Computed values

Ca2PdZn4Si3 [P-4m2, tetragonal]; DFT (r2SCAN); density of states within about 0.4 eV of the Fermi level: 0.299 states/eV per atom
layered perovskite Sr2RuO4, O-site N (next to 1 Ru), on 1 of 20 sublattice sites; DFT-LDA (remark: doubtful: it includes the strain energy of another functional's geometry); substitution energy: 4.04 eV
Ca2AuBi (110) [Fm-3m, cubic], film thickness 7.9 Å; LAK (remark: doubtful: it includes the strain energy of another functional's geometry); surface energy: 0.47 J/m²
MnCo4 (101) [I4/m, tetragonal], film thickness 8.7 Å; DFT (r2SCAN); magnetic moment: 2.19 μB per atom
Gd3Ag3Si2Ge [P-62m, hexagonal]; DFT (PBEsol); volume: 19.9 Å³ per atom
Zr3CoSi3 [C2/m, monoclinic], Zr-site Mo (7-fold site), on 1 of 18 sublattice sites; BLYP; density of states within about 0.4 eV of the Fermi level: 0.569 states/eV per atom
CaBiS2Br [C2/m, monoclinic], S-site O (4-fold site), on 1 of 12 sublattice sites; r2SCAN+D3(BJ)-ATM (remark: doubtful: it includes the strain energy of another functional's geometry); substitution energy: -1.04 eV
Mg2STe [R3m, rhombohedral], neutral Mg-site vacancy (next to 1 S and 3 Te), relative to the pure elements, supercell of 64 atoms; hybrid DFT (HSE06) (remark: doubtful: it includes the strain energy of another functional's geometry); formation energy: 3.96 eV
Mg6RhAg [I4/mmm, tetragonal]; DFT (r2SCAN); lattice constant a: 4.592 Å; lattice constant c: 14.54 Å; density: 3.862 g/cm³; mean distance to the nearest neighbour: 2.828 Å; shortest distance between two atoms: 2.751 Å
PtAg2, slab cut parallel to the (10-11) plane, t_film ≈ 11 Å, surface ∥ parent {511}_cubic, outermost Ag → Cu; DFT (r2SCAN); density of states within about 0.2 eV of the Fermi level: 0.373 states/eV per atom
SrAu3Si2 [P-1], Al substituting for Si (6-fold site), 1 in 8; r2SCAN+SOC (remark: doubtful: it includes the strain energy of another functional's geometry); substitution energy: -0.68 eV
Mg8Pd19AuP8 [I4/mmm, tetragonal]; DFT (PBEsol); density of states within about 0.4 eV of the Fermi level: 0.238 states/eV per atom
ZrSn2S5Se [Cm, monoclinic], free-standing 2D crystal, 2-layer; PET-OMat-S+D3(BJ) (machine-learned potential); cleavage energy: 0.34 J/m²
MgLaCuGa2 (100) [I-4m2, tetragonal], film thickness 6.4 Å; DFT (PBEsol); work function: 3.54 eV
SnGe5 [P-3m1], neutral Ge vacancy (site 5 of 5), 36-atom cell, Ge-rich; hybrid DFT (HSE06) (remark: doubtful: it includes the strain energy of another functional's geometry); formation energy: 2.94 eV
SrCa4Mg (101) [P4/mmm, tetragonal], film thickness 11.6 Å; DFT (PBEsol); work function: 2.80 eV
TiRhCoZn [F-43m]; DFT-LDA (remark: doubtful: it includes the strain energy of another functional's geometry); formation energy: -0.57 eV per atom
In4S2Se3Te [Pm], sheet, 1 layer; HSE06+D3 (remark: doubtful); electron affinity: 5.33 eV
Sc4BiS3 [Pmmm, orthorhombic]; DFT (r2SCAN); lattice constant a: 3.801 Å; lattice constant b: 5.492 Å; lattice constant c: 7.741 Å; density: 4.984 g/cm³; mean distance to the nearest neighbour: 2.644 Å; mean distance from S to its 6 nearest neighbours: 2.687 Å
YZr2Cu9 [R-3m, rhombohedral], neutral Cu-site vacancy (site 2 of 3), 36-atom simulation cell; DFT (r2SCAN); mean outward shift of the defect site's first shell of neighbours: -0.031 Å; largest shift of a host atom: 0.204 Å
Ba2Sn3O8 [C2/m], (110) surface, 5.7 Å film; DFT (r2SCAN); ionization energy: 5.03 eV
ZrNi2In5 [C2/m], Fe substituting for Ni, 1 in 8; hybrid DFT (HSE06) (remark: doubtful); substitution energy: 1.05 eV
D019 WIr3 [P6_3/mmc, hexagonal], Ir-site Sc, on 1 of 18 sublattice sites; hybrid DFT (HSE06); density of states within about 0.4 eV of the Fermi level: 0.452 states/eV per atom
TaNbMoMn [F-43m, cubic]; DFT (r2SCAN); formation energy: -0.05 eV per atom
CaB2C2 [I4/mcm, tetragonal]; DFT (r2SCAN); lattice constant a: 5.345 Å; lattice constant c: 7.392 Å; vs observed: a = 5.373, c = 7.415 Å (X-ray powder diffraction)
In2PSb (010) [P2_1/m, monoclinic], film thickness 5.5 Å; hybrid DFT (HSE06); density of states within about 0.2 eV of the Fermi level: 0.386 states/eV per atom
CaMnIrGe2 [I-4m2, tetragonal]; hybrid DFT (HSE06); density of states within about 0.2 eV of the Fermi level: 0.346 states/eV per atom; spin polarisation near the Fermi level: 15.94 %; largest spin moment on one atom: 3.910 μB
MgCu3Ga2 (10-10) [P6_3/mmc, hexagonal], film thickness 7.2 Å; DFT (r2SCAN) (remark: doubtful); density of states within about 0.2 eV of the Fermi level: 0.414 states/eV per atom
MgY2HfO6 [R3, rhombohedral], neutral Y-site vacancy (site 2 of 2), 40-atom simulation cell; DFT (r2SCAN); net spin moment of the cell: 3 μB; largest spin moment on one atom: 0.668 μB
Ti8Sn [I4/mmm, tetragonal], neutral Sn-on-Ti antisite defect (next to 1 Sn and 11 Ti), supercell of 27 atoms, under titanium-rich conditions; AM05 (remark: doubtful: it includes the strain energy of another functional's geometry); formation energy: 0.14 eV
Sc3GeS2 [P-3m1], (11-20) surface, 7.4 Å film; HSE12+SOC; computed band gap: 0.00 eV
K8Na3Tl13 [R-3m], Cs substituting for K (12-fold site), 1 in 8; rMS-RPBEl; density of states within about 0.4 eV of the Fermi level: 0.449 states/eV per atom